DFT results

Task: estimate the r²SCAN result for Y5Mo2O12 (C2/m).
Answer: volume 13.2 Å³/atom
Measurements on it find a volume of 13.10 Å³/atom (diffraction).